r2SCAN+rVV10 run on beryllium manganese nitride (BeMn2N3) in I-4m2 finished: maximum atomic magnetic moment μ_max = 2.45 μ_B, magnetization = 0.00 T, magnitude of the spin polarization at the Fermi level = 0.0 %, energy advantage of parallel spin alignment over the best alternative arrangement = -28 meV per magnetic atom
r2SCAN+U run on FeInO3 in R3m finished: maximum atomic magnetic moment μ_max = 3.83 μ_B, magnetization = 0.00 T, energy advantage of parallel spin alignment over the best alternative arrangement = -197.7 meV per magnetic atom
r2SCAN+U run on NiO(OH) in C2/c finished: maximum atomic magnetic moment μ_max = 1.68 μ_B, magnetization = 0.00 T, energy advantage of parallel spin alignment over the best alternative arrangement = -3 meV per magnetic atom
r²SCAN run on tetragonal spinel MnV2O4 in I41/amd finished: maximum atomic magnetic moment μ_max = 3.91 μ_B, magnetization = 0.15 T, energy advantage of parallel spin alignment over the best alternative arrangement = -48 meV per magnetic atom; vs experimental value: MnV2O4 (Fd-3m): ordered moment = 4.2 μB (for Mn, roughly, at 5 K, by neutron diffraction, on a powder); MnV2O4 (spinel, Fd-3m): saturation moment per atom = 0.293 μB
r2SCAN+U run on CoF3 in I41/amd finished: maximum atomic magnetic moment μ_max = 3.15 μ_B, magnetization = 0.00 T, energy advantage of parallel spin alignment over the best alternative arrangement = -101 meV per magnetic atom; vs experimental value: CoF3 (rhombohedral VF3 type, R-3c): ordered moment = 4.4 μB (for Co, neutron diffraction)
r2SCAN+U run on Na2Fe(O2)(PO4) in P21/m finished: maximum atomic magnetic moment μ_max = 3.86 μ_B, magnetization = 0.00 T, energy advantage of parallel spin alignment over the best alternative arrangement = -44 meV per magnetic atom
r²SCAN run on sodium manganese titanium sulfide (Na2MnTiS4) in P2/m (remark: the magnetic order is undecided) finished: maximum atomic magnetic moment μ_max = 4.18 μ_B, magnetization = 0.39 T, magnitude of the spin polarization at the Fermi level = 100 %, energy advantage of parallel spin alignment over the best alternative arrangement = 3 meV per magnetic atom
r2SCAN+rVV10 run on Mn2O3F in Cmcm finished: maximum atomic magnetic moment μ_max = 3.19 μ_B, magnetization = 0.00 T, energy advantage of parallel spin alignment over the best alternative arrangement = -16 meV per magnetic atom